Calculated properties

formula & space group & system & experiment & method & remark & result \\
\hline
Cd$_3$SeTe$_2$ & P3m1 & - & - & PET-OMAD-S (machine-learned potential) & - & formation enthalpy -0.4 eV per atom \\
Pt$_3$TeS$_2$Se$_3$ & - & 2D form, +2% biaxial strain in its plane & - & LDA & - & ionization potential (IP) 5.8 eV \\
TaW2MoSe8 & P3m1 & - & - & PBEsol & - & electronic density of states near the Fermi level (within about 0.4 eV) 0.200 states/eV per atom \\
Na$_4$V$_7$NiO$_{16}$ (sodium vanadium nickel oxide) & Pm & - & - & r2SCAN & - & largest on-site spin moment 1.750 μB \\
La$_3$YO$_6$ (lanthanum yttrium oxide) & Pm & -1.5% biaxial strain in the (001) plane & - & r2SCAN & doubtful & reciprocal of the direction-averaged inverse hole effective mass 1.544 mₑ \\
MoNbCN & P3m1 & - & - & PET-OMAD-S (machine-learned potential) & - & formation enthalpy -0.7 eV per atom \\
HfZn$_3$ intermetallic & Pm$\bar{3}$m & - & - & PET-OMAD-S (machine-learned potential) & - & longitudinal wave speed c$_L$ in a polycrystal 3.816 km s⁻¹; polycrystalline shear wave velocity 2.281 km s⁻¹; θ$_D$^el 299.2 K \\
Pb$_2$SnTiO$_6$ (lead tin titanium oxide) & Pmm2 & - & - & HSEsol & - & calculated minimum direct band gap 3.010 eV \\
Ti3Cr7Si6 & P-62m & - & - & PBE & - & net magnetic moment μ 0.4 Bohr magnetons per atom \\
cubic potassium hexabromotellurate(IV) & Fm$\bar{3}$m & - & K2TeBr6 (P21/c): optical gap = 2.17 eV (optical) & PBE & - & calculated energy gap 1.8 eV \\
Mg$_3$CdO$_4$ (magnesium cadmium oxide) & Pm$\bar{3}$m & -1% biaxial strain in the (110) plane & - & rev-vdW-DF2 & - & total energy per atom referenced to zero strain 2.222 meV per atom; half-trace of the in-plane stress tensor (compression negative) -3.149 GPa \\
Ti$_2$NbCo$_9$ intermetallic & Cmmm & +3.6% uniaxial strain along [100] & - & PBEsol & - & calculated energy gap 0.0 eV \\
HfVN$_2$ (hafnium vanadium nitride) & P4/mmm & -3.6% uniaxial strain along [100] & - & r2SCAN & not the ground state & electronic density of states near the Fermi level (within about 0.2 eV) 0.363 states/eV per atom; mean magnitude of the group velocity on the Fermi surface 4.482 10⁵ m/s; spin polarisation near the Fermi level 46.80 %; largest on-site spin moment 1.867 μB \\
Mg3SiGe2N6 & P31c & - & - & PBE0 & doubtful: it includes the strain energy of another functional's geometry & relative energy vs. the P31m ordering with 67% heteroatomic pairs 2.919 meV per atom \\
WCrO6 & P4/mmm & -3% biaxial strain in the (001) plane & - & PBEsol+U & - & net magnetic moment μ 0.0 Bohr magnetons per atom \\
Mo$_2$ZrN$_3$ (molybdenum zirconium nitride) & P$\bar{6}$m2 & - & - & RPBE & doubtful: it includes the strain energy of another functional's geometry & formation enthalpy -0.4 eV per atom \\